RPBE gives the (110) surface of beta1-NiZn in P4/mmm (5.7 Å film) a work function φ of 4.37 eV.
PW91 predicts that P_Te (next to 1 Hf and 2 Pt) in a sheet of HfPtSe₃Te (P doping level: 16.7%) (remark: doubtful) has a work function φ of 4.94 eV.
DFT-PBEsol gives the (110) surface of β-LiPb in Pm-3m (12.4 Å film) a work function φ of 3.73 eV.
DFT (LDA) predicts that the Sc₃CoC₄(100) surface in Immm (film thickness 8.5 Å) has a work function φ of 4.00 eV.
DFT (LDA) gives a (101̄0)-oriented slab of niobium hemicarbide (t ≈ 11 Å, outermost Nb atoms replaced with W) a work function φ of 4.35 eV.
RPBE gives a sheet of TaMoSe4 a work function φ of 5.31 eV.
DFT-PBE gives the TaNb₂CN₂(010) surface in Immm (film thickness 8.8 Å) a work function φ of 3.36 eV.
DFT-r2SCAN gives the aluminium(111) surface (film thickness 13.8 Å) a work function φ of 4.10 eV. As measured, it has a work function of 4.25 eV (fcc, (111) face).
DFT-r2SCAN gives the HfFeSi(010) surface in Pnma (film thickness 3.9 Å) (remark: doubtful) a work function φ of 4.28 eV.
DFT-PBE predicts that S substituting for Cl in a sheet of YCl (5.56% S) (remark: doubtful) has a work function φ of 4.56 eV.
DFT-PBEsol predicts that the FeB-type YNi(001) surface in Pnma (film thickness 8.1 Å) has a work function φ of 3.14 eV.
DFT-PBE predicts that the (110) surface of Au in Im-3m (4.6 Å film) has a work function φ of 5.34 eV. In experiments on Au (fcc, Fm-3m), the work function is 5.2 eV (single crystal, (110) face).